Crystal & Symmetry & Case & Functional & Remark & Result & measured \\
\hline
GeSi$_{3}$C & R3m, No. 160 & (0001) biaxial strain, ε$_{∥}$ = +3.6%, ε$_{⊥}$ = 0 & GFN1-xTB (tight binding) & - & electronic density of states near the Fermi level (within about 0.2 eV) 0.083 states/eV per atom; E(ε) − E(0) 30.06 meV atom⁻¹; average in-plane stress (tensile positive) 7.403 GPa & - \\
ZrHfN2 & Pmmn & -1.5% uniaxial strain along [010] & LDA & - & electronic density of states near the Fermi level (within about 0.2 eV) 0.255 states/eV per atom & - \\
TiPt3Si4 & Pm & at 6 GPa & PBEsol & - & electronic density of states near the Fermi level (within about 0.2 eV) 0.568 states/eV per atom & - \\
CoNi3GeSi3 & Pm & +2% biaxial strain in the (001) plane & PBEsol & doubtful: the average over energy may be far from the value at the Fermi level itself, and can even change the other way & electronic density of states near the Fermi level (within about 0.2 eV) 0.296 states/eV per atom & - \\
Hf$_{2}$Ti$_{2}$NbN$_{5}$ (hafnium titanium niobium nitride) & Cm, No. 8 & ε_[001] = +2%, uniaxial & PBEsol & - & electronic density of states near the Fermi level (within about 0.2 eV) 0.320 states/eV per atom; E(ε) − E(0) 6.186 meV atom⁻¹; σ$_{uniaxial}$ (tensile > 0) 9.290 GPa & - \\
Fe$_{5}$Pt$_{3}$Ni$_{2}$ intermetallic & P4/mmm, No. 123 & ε_[100] = +1.5%, uniaxial & PBEsol & - & electronic density of states near the Fermi level (within about 0.2 eV) 0.736 states/eV per atom; spin polarization near E$_{F}$ -49.62 %; maximum site-projected spin moment 2.788 μ_B; E(ε) − E(0) 2.378 meV atom⁻¹; σ$_{uniaxial}$ (tensile > 0) 4.179 GPa & - \\
Nb3CrN4 & C2/m & - & PBEsol & not the ground state & electronic density of states near the Fermi level (within about 0.2 eV) 0.527 states/eV per atom; spin polarization near E$_{F}$ 22.86 %; maximum site-projected spin moment 1.928 μ_B & - \\
CoPd & P4/mmm & - & LDA (VWN) & - & electronic density of states near the Fermi level (within about 0.2 eV) 1.274 states/eV per atom; spin polarization near E$_{F}$ -76.12 %; maximum site-projected spin moment 1.868 μ_B & CoPd (alloy, Fm-3m): ordered moment = 2 μB (for Co, neutron diffuse scattering) \\
Ru$_{2}$NiSi$_{6}$ (ruthenium nickel silicide) & Immm, No. 71 & using the Co$_{2}$NiSi$_{6}$ cell parameters & LDA & - & electronic density of states near the Fermi level (within about 0.2 eV) 0.328 states/eV per atom & - \\
MnFe$_{2}$Ni$_{3}$ intermetallic & Pmmm, No. 47 & - & r2SCAN & doubtful: it relaxed to a cell whose proportions differ from the given one's by over 8% & electronic density of states near the Fermi level (within about 0.2 eV) 0.717 states/eV per atom; spin polarization near E$_{F}$ -62.95 %; maximum site-projected spin moment 3.559 μ_B & - \\
NbWSe$_{4}$ (niobium tungsten selenide) & P$\bar{6}$m2, No. 187 & - & r2SCAN & - & electronic density of states near the Fermi level (within about 0.2 eV) 0.436 states/eV per atom & - \\
Ag$_{2}$CoPb intermetallic & Fm$\bar{3}$m, No. 225 & - & PBEsol & not the ground state & electronic density of states near the Fermi level (within about 0.2 eV) 1.328 states/eV per atom; ⟨v$_{F}$⟩ 2.008 10⁵ m/s; spin polarization near E$_{F}$ -78.34 %; maximum site-projected spin moment 1.644 μ_B & - \\
PtNi$_{3}$Si$_{4}$ (platinum nickel silicide) & R3, No. 146 & under biaxial strain of -1.5% in the (0001) plane & PBE & - & electronic density of states near the Fermi level (within about 0.2 eV) 0.400 states/eV per atom; E(ε) − E(0) 3.417 meV atom⁻¹; average in-plane stress (tensile positive) -2.974 GPa & - \\
PtNiGe$_{2}$ (platinum nickel germanide) & Pmn2$_{1}$, No. 31 & ε_[010] = -2%, uniaxial & PBE & - & electronic density of states near the Fermi level (within about 0.2 eV) 0.343 states/eV per atom & - \\
RuNiGeSi & P4mm, No. 99 & - & LDA (VWN) & - & electronic density of states near the Fermi level (within about 0.2 eV) 0.346 states/eV per atom & - \\
Pd2Si & P63/mmc & at 3 GPa & SCAN & - & electronic density of states near the Fermi level (within about 0.2 eV) 0.422 states/eV per atom & - \\
TlO$_{4}$F & F$\bar{4}$3m, No. 216 & - & PBE & - & electronic density of states near the Fermi level (within about 0.2 eV) 2.279 states/eV per atom & - \\
TaSiC$_{2}$ & P3m1, No. 156 & - & PBE & - & electronic density of states near the Fermi level (within about 0.2 eV) 0.284 states/eV per atom & - \\
ZrPdTe$_{4}$ (zirconium palladium telluride) & P2/m, No. 10 & - & rev-vdW-DF2 & - & electronic density of states near the Fermi level (within about 0.2 eV) 0.552 states/eV per atom & - \\
Fe8CN & Fm-3m & - & LDA & - & electronic density of states near the Fermi level (within about 0.2 eV) 1.167 states/eV per atom; spin polarization near E$_{F}$ -53.55 %; maximum site-projected spin moment 2.969 μ_B & - \\
Fe$_{2}$RhPd intermetallic & P4/mmm, No. 123 & - & PBE & not the ground state & electronic density of states near the Fermi level (within about 0.2 eV) 1.061 states/eV per atom; ⟨v$_{F}$⟩ 3.196 10⁵ m/s; spin polarization near E$_{F}$ -30.95 %; maximum site-projected spin moment 2.937 μ_B & - \\
6R-CaSi2 & R-3m & - & PBEsol & - & electronic density of states near the Fermi level (within about 0.2 eV) 0.176 states/eV per atom & - \\
Au2Ga2SSe3 & P3m1 & - & LDA & - & electronic density of states near the Fermi level (within about 0.2 eV) 0.409 states/eV per atom & - \\
1T-NbTe$_{2}$ & P$\bar{3}$m1, No. 164 & under biaxial strain of -1.5% in the (0001) plane & vdW-DF-C09 & - & electronic density of states near the Fermi level (within about 0.2 eV) 0.675 states/eV per atom; ⟨v$_{F}$⟩ 4.505 10⁵ m/s; E(ε) − E(0) 4.812 meV atom⁻¹; average in-plane stress (tensile positive) -1.816 GPa & - \\